Computed values

Crystal & Symmetry & Functional & Result & lab value \\
\hline
triclinic Nb2O7Sr2 & P-1 & HSE06 & calculated smallest valence-to-conduction band separation at the same k-point 5.00 eV & Nb2O7Sr2 (layered perovskite, Cmc21): band gap 3.9 eV \\
monoclinic MgO5Zn4 & Cm & HSE06 & calculated smallest valence-to-conduction band separation at the same k-point 2.95 eV; density ρ 5.10 g cm⁻³; signed distance to the hull of all other phases (positive above) 16 meV/atom & Zn0.8Mg0.2O (alloy, Fm-3m): smallest direct gap 4.73 eV (film, abstract says band gap) \\
monoclinic Li2S3Zr & C2/m & HSE06 & calculated smallest valence-to-conduction band separation at the same k-point 2.32 eV & - \\
monoclinic HgMg2Te3 & Cc & HSE06 & calculated smallest valence-to-conduction band separation at the same k-point 2.01 eV; calculated band-gap energy (incl. SOC) 1.73 eV & - \\
orthorhombic Ba5Bi2O2 & Ima2 & HSE06 & calculated smallest valence-to-conduction band separation at the same k-point 1.56 eV & - \\
WTeS & P-3m1 & HSE06 & calculated smallest valence-to-conduction band separation at the same k-point 1.93 eV & - \\
tetragonal AgGaSe4Zn2 & I-42m & HSE06 & calculated smallest valence-to-conduction band separation at the same k-point 1.89 eV & - \\
cubic N6WZr3 & Ia-3 & HSE06 & calculated smallest valence-to-conduction band separation at the same k-point 1.87 eV & - \\
chalcopyrite CuAlS2 & I-42d & HSE06 & calculated smallest valence-to-conduction band separation at the same k-point 3.16 eV & band gap 3.49 eV (300 K, optical) \\
monoclinic FHfN & P2_1/c & HSE06 & calculated smallest valence-to-conduction band separation at the same k-point 4.15 eV & - \\
MoSi2-type Al2Os & - & HSE06+D3 & calculated smallest valence-to-conduction band separation at the same k-point 2.17 eV; calculated band-gap energy (incl. SOC) 1.07 eV; density ρ 10.22 g cm⁻³; signed distance to the hull of all other phases (positive above) -123 meV/atom & - \\
orthorhombic AsInSe & Pnma & HSE06 & calculated smallest valence-to-conduction band separation at the same k-point 1.27 eV; calculated band-gap energy (incl. SOC) 1.24 eV & - \\